{"formula": "Al7PSb6", "sg": "I-4m2", "xc": "SOGGA11", "cell volume per atom [Å^3/atom]": 28.0}
{"formula": "rock-salt TaC", "sg": "Fm-3m", "case": "+3% uniaxial strain parallel to [110]", "xc": "r²SCAN", "cell volume per atom [Å^3/atom]": 11.3, "expt.": "unstrained TaC (Fm-3m): volume = 11.04 Å³/atom (diffraction)"}
{"formula": "Ga3InAs3Sb", "sg": "Pm", "xc": "GGA-PBEsol", "cell volume per atom [Å^3/atom]": 25.5}
{"formula": "LiBO2", "sg": "C2/c", "xc": "rVV10", "cell volume per atom [Å^3/atom]": 9.9, "expt.": "LiBO2 (P21/c): volume = 9.26 Å³/atom (diffraction)"}
{"formula": "Zr3SeS", "sg": "Cmcm", "xc": "B3PW91", "cell volume per atom [Å^3/atom]": 21.8}
{"formula": "SnLa2PbO6", "sg": "R3", "xc": "B1WC", "cell volume per atom [Å^3/atom]": 15.8}
{"formula": "ScHf2B6", "sg": "P6/mmm", "xc": "r²SCAN", "cell volume per atom [Å^3/atom]": 9.9}
{"formula": "SrBaO4", "sg": "Cmmm", "case": "under biaxial strain of -1% in the (100) plane", "xc": "LDA", "cell volume per atom [Å^3/atom]": 14.1}